DFT-PBE gives a Pd_Li center in LiAg₃I₄ (P-43m) (1 in 4) a largest spin moment on one atom of 0.465 μB.

DFT-PBEsol predicts that a S_Br center in K₄Cl₃Br (R-3m) (1 in 4) (remark: doubtful) has a largest spin moment on one atom of 0.753 μB.

rev-vdW-DF2 gives FeBr₃ (R-3) a largest spin moment on one atom of 3.725 μB. In the lab, it shows an ordered moment of 4.9 μB (single crystal, for Fe, 4.8 K, single-crystal neutron diffraction).

DFT-PBE gives the (100) surface of CrGeTe2 (Pnnm) (6.8 Å film) a largest spin moment on one atom of 3.356 μB.

HSEsol gives a Seᵢ (q = 0) center in W₃MoSe₄Te₄ (Cm) (24-atom cell) a largest spin moment on one atom of 0.000 μB.

DFT-PBEsol predicts that cubic Laves phase NbCo₂ (remark: doubtful) has a largest spin moment on one atom of 0.280 μB.

MS2 predicts that Na₄RuIrO₆ (C2) has a largest spin moment on one atom of 1.520 μB.

DFT (LDA) predicts that a Zn_Al center in SbNi₂AlO₆ (R3) (1 in 4) has a largest spin moment on one atom of 1.431 μB.

RPBE+U predicts that CdMnS₂ (R3m) has a largest spin moment on one atom of 4.542 μB.

DFT-PBE gives a (10-10) film of MnZnTe2 (about 11 Å thick, with S for the outermost Te) (remark: doubtful) a largest spin moment on one atom of 4.066 μB.

DFT-PBE predicts that SmO (Fm-3m) has a largest spin moment on one atom of 5.617 μB.

DFT-PBEsol predicts that Mn2CoAl (F-43m) (remark: doubtful) has a largest spin moment on one atom of 2.377 μB.

DFT (LDA) gives a neutral W vacancy in MoWSSe3 (P3m1) (24-atom cell) a largest spin moment on one atom of 0.001 μB.

PBE+U predicts that a CrF₂(010) slab (P2₁/c) (6.9 Å film) has a largest spin moment on one atom of 3.840 μB.

DFT-HSE06 predicts that the (100) surface of TiRuO4 (Cmmm) (6.5 Å film) has a largest spin moment on one atom of 1.048 μB.

DFT-HSE06 predicts that a CdMnTe₂(11-20) slab (P3m1) (4.5 Å film) (remark: not the ground state) has a largest spin moment on one atom of 4.498 μB.

DFT-PBE predicts that a MnZnOTe(11-20) slab (P3m1) (5.9 Å film) has a largest spin moment on one atom of 4.397 μB.

vdW-DF predicts that an ultrathin sheet of brucite-type H₂FeO₂ (1 layer) has a largest spin moment on one atom of 3.651 μB.

DFT-PBE gives CaCr₂S₄ (Fd-3m) a largest spin moment on one atom of 2.965 μB.

DFT-PBEsol predicts that a Hᵢ (q = 0) center in rock-salt RbBr (Fm-3m) (32-atom cell) (remark: doubtful) has a largest spin moment on one atom of 0.221 μB.

DFT-PBEsol predicts that MnInAlO₄ (Imma) (remark: not the ground state) has a largest spin moment on one atom of 4.384 μB.

DFT-r2SCAN gives CsFeS₂ (Imm2) a largest spin moment on one atom of 3.269 μB.

rVV10 gives α-MoCl3 (C2/m) a largest spin moment on one atom of 1.261 μB.

DFT (LDA) predicts that Mg₃MnTe₄ (P-4m2) has a largest spin moment on one atom of 3.824 μB.